DFT results

MoHf2Sb (P4/mmm); PBEsol+SOC; average DOS within approximately ±0.2 eV of the Fermi level 0.720 states/eV per atom
SnZrBa2O6 (Fm-3m); rVV10; ω_max(Γ) of the simulation cell 739.8 cm⁻¹
Cr2Ru (Fd-3m); DFT-PBEsol; formation energy from the elements 0.03 eV per atom
ZnNa2SiTe4 (I-4); DFT-HSE06; calculated band gap 2.55 eV
YSc2AlN4 (R-3m), +1.6% biaxial strain in the (10-10) plane, other dimensions held; PET-OMat-S (machine-learned potential); E_strained − E_unstrained 8.194 meV per atom; mean biaxial stress (tension positive) 6.832 GPa
AlIn2NAs2 (P3m1); DFT-r2SCAN; cell length a 3.950 Å; unit cell dimension c 9.689 Å; mass per unit volume 5.332 g cm⁻³; average nearest-neighbor distance ⟨d_NN⟩ 2.270 Å
WCa2SeO8 (I-4); DFT-r2SCAN; atomic volume 12.8 Å^3/atom
TaAsO5 (P4/nmm); DFT-r2SCAN; static k value 15.0
Zr2Ge (P4/nmm); DFT-r2SCAN; atomic volume 20.2 Å^3/atom
InSbS3 (C2/m), +1% biaxial strain in the (100) plane; rVV10; E_strained − E_unstrained 1.441 meV per atom; mean biaxial stress (tension positive) 0.899 GPa
SnPbSSe (R3m), +0.8% biaxial strain in the (0001) plane; PET-OMat-S (machine-learned potential); lowest optical-branch frequency at the BZ center (negative for an imaginary mode) -30.90 cm⁻¹
CuSc2Mg2 (I4/mmm), -1.5% uniaxial strain along [100], other dimensions held; SevenNet-0 (machine-learned potential) (remark: without LO-TO splitting); ω_max(Γ) 215 cm⁻¹
Al2Ga3InP6 (C222); DFT-HSE06; calculated band gap 2.28 eV
Cd2SnSe2Te (C2/m); HSE12s; average DOS within approximately ±0.4 eV of the Fermi level 0.119 states/eV per atom
Cu2GeS2Te (Cm); DFT (LDA); atomic volume 19.9 Å^3/atom
Ga3GdO6 (R3), +2.4% uniaxial strain along [0001]; RS-DDH; max. atomic spin moment m_s 6.842 μB
lanthanum tantalate (LaTaO4) (P2/c); PET-OMAD-S (machine-learned potential); bulk modulus B 110 GPa
sodium hexafluorohafnate (Na2HfF6) (P-31m); PET-MAD-S 1.6 (machine-learned potential); bulk modulus B 49 GPa
AlGa3InN5 (R3m), -1.6% biaxial strain in the (0001) plane; DFT-r2SCAN (remark: without LO-TO splitting); ω_max(Γ) 800 cm⁻¹
BaMnPF (P4/nmm); DFT-PBEsol; formation energy from the elements -1.92 eV per atom
Pt2RhTa3 (P4/mmm); WC; average DOS within approximately ±0.2 eV of the Fermi level 0.645 states/eV per atom
titanium monoselenide (TiSe) (P63/mmc), +1% uniaxial strain along [0001]; DFT-PBEsol; lowest optical-branch frequency at the BZ center (negative for an imaginary mode) 173.0 cm⁻¹
V2MoCr (Fm-3m), -0.75% uniaxial strain along [110]; revTPSS; average DOS within approximately ±0.2 eV of the Fermi level 0.835 states/eV per atom; mean Fermi speed 5.128 10⁵ m/s
alpha-tin monosulfide (Pnma), at 4 GPa; DFT-PBEsol; atomic volume 21.6 Å^3/atom [experimental value: SnS (Pnma) at ambient pressure: volume 24.19 Å³/atom (diffraction)]
ordered Al1.5Ga0.5O3 (Pc), -1% uniaxial strain along [010]; LMBJ; calculated band gap 6.56 eV [experimental value: Al1.5Ga0.5O3 (alloy, R-3c): band gap 7.88 eV (film, XPS energy-loss onset)]
Lu2MgSiO6 (R-3); r2SCAN+D3(BJ); calculated band gap 6.09 eV
Ga2AgCa3 (P4/mmm); DFT-HSE06; lowest optical-branch frequency at the BZ center (negative for an imaginary mode) 69.20 cm⁻¹
Ba2GeSe4 (Ama2), -2.4% biaxial strain in the (001) plane; r2SCAN+SOC; calculated band gap 2.01 eV
ScSbTi4O11 (Cm); DFT-r2SCAN; calculated band gap 2.00 eV
ZnCd2C3N6 (C2/m); HSE06+BSE; BSE refractive index at 589 nm 2.186
Ta2SiP (P4mm); DFT-HSE06; atomic volume 15.4 Å^3/atom
Pb2AuNi (P-3m1), -1.2% biaxial strain in the (10-10) plane; SCAN; average DOS within approximately ±0.2 eV of the Fermi level 0.501 states/eV per atom; mean Fermi speed 7.627 10⁵ m/s